Crystal & Space group & Functional & Volume [Å³ per atom] & observed \\
\hline
francium uranium sulfide FrUS$_2$ & #194 & r²SCAN+rVV10 & 31 & - \\
Ba$_6$Ge$_2$N & #14 & r2SCAN & 38 & - \\
WO2 & I41md & r2SCAN & 11 & WO2 (P21/c): volume 11.09 Å³/atom (diffraction) \\
Co(CO3)(O2) & P1 & r²SCAN+U+rVV10 & 12 & - \\
chromium manganese ruthenium silicide CrMnRuSi & #119 & r2SCAN & 13 & - \\
intermetallic Mn$_2$ZnGa & #59 & r2SCAN & 14 & - \\
Ca$_6$Ge$_2$N & #14 & r2SCAN & 26 & - \\
C$_{20}$H$_{22}$F$_6$S$_2$Sb & #2 & r²SCAN+rVV10 & 10 & - \\
Y4RhBr5 & C2/m & r²SCAN+rVV10 & 29 & - \\
α-Li$_2$IrO$_3$ & #12 & r²SCAN+D3 & 9 & - \\
cesium mercury nickel bromide Cs$_2$Hg$_2$NiBr$_8$ & #12 & r²SCAN+U+rVV10 & 33 & - \\
Ti3VMn2 & P4/mmm & r2SCAN & 15 & - \\
NaCu$_2$(SeO$_4$)$_2$(OH)$_2$ & #12 & r2SCAN & 11 & - \\
calcium tin arsenide Ca$_5$Sn$_2$As & #140 & r2SCAN & 30 & - \\
Cr(O$_2$)F$_2$ & #12 & r²SCAN+rVV10 & 12 & Cr(O2)F2 (P21/c): volume 12.49 Å³/atom (153 K, diffraction) \\
Ca3Ge2 & P4/mbm & r2SCAN & 27 & - \\
lanthanum bismuth arsenide La$_6$BiAs$_4$ & #63 & r²SCAN+rVV10 & 32 & - \\
intermetallic Ba$_5$Sn$_2$Bi & #140 & r2SCAN & 44 & - \\
potassium protactinium tin sulfide K$_2$PaSnS$_4$ & #10 & r²SCAN+rVV10 & 27 & - \\
Y3GeN & Cmcm & r2SCAN & 21 & - \\
La20Fe8C12Te7 & Fm-3m & r2SCAN & 24 & - \\
Ag$_3$MnBr$_2$Cl$_6$ & #2 & r²SCAN+U+rVV10 & 24 & - \\
calcium bismuth fluoride CaBiF$_6$ & #148 & r2SCAN & 18 & - \\
Ba6IrSe2Br3 & C2/m & r²SCAN+rVV10 & 36 & - \\
intermetallic Sc$_3$MnCo$_2$ & #123 & r2SCAN & 17 & - \\
kyawthuite (BiSbO4) & C2/c & revTPSS & 13 & volume 12.86 Å³/atom (293 K, diffraction) \\
La6CSb2 & Fm-3m & r²SCAN+rVV10 & 29 & - \\
stibnite Sb2S3 & Pnma & revTPSS & 25 & volume 24.38 Å³/atom (293 K, diffraction) \\
rubidium plutonium oxide RbPu$_2$O$_6$ & #2 & r2SCAN & 19 & - \\
Cs3Ge2H4 & C2/c & r²SCAN+rVV10 & 33 & - \\
strontium calcium phosphide Sr$_3$Ca$_2$P$_3$ & #193 & r²SCAN+rVV10 & 27 & - \\
Rb4UPu3S8 & R-3m & r²SCAN+rVV10 & 28 & - \\